Calculated properties

SevenNet-l3i5 (machine-learned potential) run on TaNbCo4Al2 [P4/mmm] finished: softest optical mode frequency at q = 0 (negative if unstable) = -42.71 cm⁻¹
vdW-DF3-opt2 run on SrAg2GeS3Se [P21, no. 4] (remark: doubtful: it includes the strain energy of another functional's geometry) finished: E_form = -0.80 eV per atom
hybrid DFT (HSE06) run on potassium tantalum niobium nitride (K4TaNb3N8) [P-4, no. 81] finished: theoretical Eg = 3.18 eV
DFT (PBEsol) run on barium nickel palladium phosphide (Ba2Ni3PdP8) [P-4m2, no. 115] finished: E_form = -0.74 eV per atom
rev-vdW-DF2 run on WTiS2Se2 [P3m1] finished: E_form = -0.89 eV per atom
v2-sregTM run on Hf4C2AsSe [P-6m2, no. 187], -1.5% equibiaxial strain in (0001) finished: density of states N(E) averaged over approximately EF ± 0.2 eV = 0.297 states/eV per atom
SOGGA11 run on 2H-AgAlO2, +6.75% shear deformation between [0001] and [11-20] (remark: doubtful) finished: hole effective mass mh* harmonically averaged over directions = 4.348 m_e
r2SCAN+rVV10 run on AlB2N2As [Fmm2, no. 42] finished: E_form = -0.64 eV per atom
DFT (PBEsol) run on scandium manganese germanide (ScMnGe) [P-62m, no. 189] finished: volume per atom = 15.7 Å^3/atom
hybrid DFT (HSE06) run on SrHOCl [P63mc, no. 186] finished: conduction-band effective mass = 0.41 m_e
AM05 run on intermetallic CaHf2Pt3 [P4/mmm, no. 123] finished: density of states N(E) averaged over approximately EF ± 0.2 eV = 0.591 states/eV per atom
LAK run on SnGePb4 [P-3m1, no. 164], under 3 GPa pressure finished: density of states N(E) averaged over approximately EF ± 0.4 eV = 0.210 states/eV per atom
rVV10 run on Ti3Al [P63/mmc], -1% biaxial strain in the (11-20) plane finished: theoretical Eg = 0.00 eV; vs lab value: unstrained Ti3Al (P63/mmc): band gap 0 eV (metallic, no gap)
Hartree-Fock run on KHF2 [P63/mmc, no. 194] finished: elastic stiffness c33 = 46.10 GPa, elastic stiffness c44 = 3.19 GPa, Poisson's ratio (Voigt–Reuss–Hill average) = 0.375, longitudinal wave velocity of the polycrystalline aggregate = 3.992 km/s, shear sound speed (polycrystalline) = 1.787 km/s, elastic Debye temperature θD = 229.3 K
DFT-LDA run on Sr2Ti2Bi2OF2 [I4/mmm, no. 139] (remark: doubtful: it includes the strain energy of another functional's geometry) finished: E_form = -2.34 eV per atom
PET-MAD-S 1.6 (machine-learned potential) run on Ag2AlSbSe4 [Cmme, no. 67] finished: E_form = -0.35 eV per atom
DFT (r2SCAN) run on Sc3SiS2 [Immm], +1% biaxial strain in the (001) plane finished: distance from sulfur to the furthest atom in its first coordination sphere = 2.677 Å, lattice strain Δd/d0 of the (001) planes = -0.585 %
DFT (PBEsol) run on 3C-SiC, +1% equibiaxial strain in (111) finished: theoretical Eg = 1.18 eV; vs lab value: unstrained SiC (β (cubic, 3C), F-43m): band gap 2.3 eV
DFT (r2SCAN) run on RuCo3Ni [Imm2] (remark: doubtful: it includes the strain energy of another functional's geometry) finished: E_form = 0.14 eV per atom
DFT (PBEsol) run on lithium palladium antimonide (LiPd2Sb) [Fm-3m, no. 225] finished: density of states N(E) averaged over approximately EF ± 0.2 eV = 0.403 states/eV per atom, average Fermi velocity = 8.064 10⁵ m/s
hybrid DFT (HSE06) run on lead sulfide (PbS) [P63mc, no. 186] finished: theoretical minimum direct energy gap = 0.781 eV; vs lab value: PbS (rocksalt, Fm-3m): smallest direct gap 0.41 eV (300 K, direct)
DFT (PBEsol) run on intermetallic Hf8Ru3Zn [P4/mmm, no. 123] finished: bulk modulus K = 149 GPa
PET-OMAD-S (machine-learned potential) run on gallium antimonide (GaSb) [Pa-3, no. 205] finished: polycrystalline shear modulus in the Voigt-Reuss-Hill approximation = 25.05 GPa, Hill-averaged Young's modulus = 63.79 GPa, elastic stiffness c11 = 80.10 GPa, elastic stiffness c12 = 30.32 GPa, elastic stiffness c44 = 25.16 GPa, Poisson's ratio (Voigt–Reuss–Hill average) = 0.273; vs lab value: GaSb (F-43m): shear modulus 34.2 GPa (isotropic average of measured elastic constants), Poisson's ratio 0.248 (isotropic average of measured elastic constants); GaSb (zincblende, F-43m): Young's modulus 88 GPa (isotropic polycrystal average)
DFT (PBEsol) run on NaGaTe2 [I4/mcm], on the lattice of InGaTe2 finished: bulk modulus K = 22 GPa